First-principles data

Compound	Symmetry	System	experimental value	Functional	Remark	Result
CsIF	I4/mmm	(110) surface plane, t_film = 6.2 Å	-	HSE12	-	computed minimum direct energy gap 3.817 eV
TlCuTiTe3	P21/m	-	-	r2SCAN+SOC	doubtful: the gap is so narrow that the bands may be crossed or inverted	computed minimum direct energy gap 0.132 eV
Al4NP3	R3m	(11-20) surface plane, t_film = 7.4 Å	-	BEEF-vdW	-	computed minimum direct energy gap 1.918 eV
HgAg2GeSe3Te	Cm	(010) surface plane, t_film = 4.2 Å	-	HSE12	-	computed minimum direct energy gap 2.812 eV
CsLiMgS2	I-4m2	-	-	HSE	-	computed minimum direct energy gap 4.506 eV; m_h* (harmonic average over directions) 1.525 m0
BaMg2Bi2	I4/mmm	(101) surface, 13.2 Å film	-	r²SCAN	-	computed minimum direct energy gap 1.031 eV
InNa4Br5	-	slab model of the (100) surface, parent-cubic {310} orientation, thickness of about 14 Å, with replacement of the outermost sodium by lithium	-	HSE	-	computed minimum direct energy gap 3.038 eV
Al2GaP2As	Imm2	(010) surface, 3.9 Å film	-	rev-vdW-DF2	-	computed minimum direct energy gap 2.057 eV
CuKTe	P-6m2	(11-20) surface plane, t_film = 19.7 Å	-	HISS	-	computed minimum direct energy gap 2.224 eV
RbCaCl3 (rubidium calcium trichloride)	R3c	-	-	BEEF-vdW	-	computed minimum direct energy gap 5.508 eV
Mg2C3 (dimagnesium tricarbide)	Pnnm	-	-	HISS	-	computed minimum direct energy gap 3.889 eV
SrCaTi2O6	I-42m	-	-	TPSS	-	computed minimum direct energy gap 2.269 eV
ilmenite-type ZnGeO3	R-3	(10-11) surface, 4.1 Å film	-	LDA	-	computed minimum direct energy gap 2.419 eV
WMoS2Se2	P2/m	sheet, 2 layers	WMoS2Se2 (alloy, P63/mmc): optical gap 1.74 eV (nanostructure, UV-Vis absorbance)	rVV10	-	computed minimum direct energy gap 1.483 eV
B5P2AsSb2	R3m	-	-	BLYP+D3(BJ)	-	computed minimum direct energy gap 1.478 eV
antifluorite dilithium sulfide	Fm-3m	(110) surface plane, t_film = 16.1 Å	-	PBEsol+D3(BJ)	-	computed minimum direct energy gap 3.330 eV
Ga2TeS	C2/m	free-standing 2D crystal, 1-layer	-	HISS	-	computed minimum direct energy gap 2.495 eV; m_h* (harmonic average over directions) 0.216 m0
AgSnInSe3	Cmcm	-	-	GGA-PBEsol	-	computed minimum direct energy gap 0.474 eV
CdPb4STe4	R-3m	(11-20) surface plane, t_film = 8.8 Å	-	r²SCAN	-	computed minimum direct energy gap 1.460 eV
USbAsO6	Cm	free-standing 2D crystal, 1-layer	-	r2SCAN+D3(BJ)	-	computed minimum direct energy gap 2.385 eV
SnPbS2	P-3m1	-	-	HSE	-	computed minimum direct energy gap 0.181 eV
Al5P4As	Cm	(010) surface plane, t_film = 7.8 Å	-	HSE	-	computed minimum direct energy gap 2.217 eV
Pb2O3 (dilead trioxide)	-	slab model of the (001) surface, thickness ≈ 9 Å, Sn substituted for the outermost Pb	-	HSE	-	computed minimum direct energy gap 1.565 eV
TiCs2F4Cl2	C2/m	(010) surface plane, t_film = 3.4 Å	-	GGA-PBEsol	-	computed minimum direct energy gap 3.381 eV
SnPb4S5	R-3m	-	-	r²SCAN	-	computed minimum direct energy gap 0.275 eV
GaIn3As4	P3m1	(11-20) surface plane, t_film = 4.2 Å	bulk In0.75Ga0.25As (alloy, F-43m): band gap 0.57 eV (12 K, band-to-band photoluminescence peak)	HISS+SOC	-	computed minimum direct energy gap 2.617 eV
Zr3HfS8	R-3m	-	-	TASK	-	computed minimum direct energy gap 1.795 eV
BiKSeTe	R3m	(11-20) surface plane, t_film = 4.4 Å	-	r²SCAN	-	computed minimum direct energy gap 2.226 eV
Sn2SrCs2S4	C2/m	-	-	HSE	-	computed minimum direct energy gap 1.539 eV
YSiTe3	P-31m	free-standing 2D crystal, 1-layer	-	HSE06+D3	-	computed minimum direct energy gap 1.847 eV; m_h* (harmonic average over directions) 0.247 m0
trirutile-type lithium hexafluorogermanate	-	(101) surface plane, t_film = 8.1 Å	-	HISS	-	computed minimum direct energy gap 10.15 eV
TlGeF2Br	P2_1/m	free-standing 2D crystal, 1-layer	-	GW (G0W0@r2SCAN)	doubtful: the cell may not be fully relaxed	computed minimum direct energy gap 5.341 eV